Computed values

crystal & symmetry & system & method & remark & result & measured \\
\hline
ZrO2 & P4_2/nmc, no. 137 & +2.4% uniaxial deformation along [001] & GGA-PBEsol & - & atomic volume 11 Å^3/atom & unstrained ZrO2 (P42/nmc): volume 11.16 Å³/atom (diffraction) \\
TaZrN2 & P-6 & - & GGA-PBE & - & formation energy per atom -1.3 eV atom⁻¹ & - \\
Ru2Ga3 & P6_3/mmc, no. 194 & - & PW91 & - & average DOS within approximately ±0.2 eV of the Fermi level 0.484 states/eV per atom & - \\
InGaTe2 & P4/mmm, no. 123 & - & PET-OMAD-S (machine-learned potential) & - & formation energy per atom -0.2 eV atom⁻¹ & - \\
NbWSe4 & P-6m2, no. 187 & -4.5% uniaxial deformation along [1-100] & r²SCAN+rVV10 & - & average Poisson strain 1.080 % & - \\
KNiN3O9 & P-6c2, no. 188 & - & PBE+U & - & maximum local spin moment 1.790 μ_B & - \\
TaNbCN & P3m1 & - & GGA-PBEsol & - & elastic Debye temperature θ_D 278.7 K & - \\
In2GaP3 & I-4m2, no. 119 & - & DFT-LDA & - & formation energy per atom -0.3 eV atom⁻¹ & - \\
W2S3Se & P-6m2, no. 187 & P-6m2 chemical order, 20% hetero-pairs & DFT-LDA & doubtful: it includes the strain energy of another functional's geometry & formation energy per atom -0.9 eV atom⁻¹ & - \\
Li5PS4Cl2 & Amm2, no. 38 & +0.5% biaxial strain parallel to (001) & PET-OMAD-S (machine-learned potential) & - & atomic volume 18 Å^3/atom & - \\
CsKMgSe2 & P-4m2 & at 3 GPa & SevenNet-0+D3(BJ) (machine-learned potential) & - & atomic volume 31 Å^3/atom & - \\
VSnS4 & - & 2D slab, uniaxially strained in-plane by -2%, normal to a shortest lattice vector & GGA-PBE & - & E_vac − E_F 5.9 eV & - \\
HfZrCrN3 & Imm2, no. 44 & - & MACE-MPA-0 (machine-learned potential) & - & formation energy per atom -1.3 eV atom⁻¹ & - \\
RbPb2PBr2 & P-6m2, no. 187 & under biaxial strain of +2% in the (0001) plane, other dimensions fixed & GGA-PBE & - & mean nearest-neighbour distance 3.228 Å; min. Br–1NN distance 3.414 Å; longest Br bond length in the first coordination shell 3.427 Å & - \\
AgBP2S6 & - & sheet, -0.75% biaxial strain in its plane & PBE0@PBE & - & ionization potential (IP) 6.8 eV & - \\
Na5H7Se4O18 & P-1, no. 2 & -1.2% biaxial strain parallel to (010) & HSE06@PBE & - & calculated electronic band gap 5.6 eV & - \\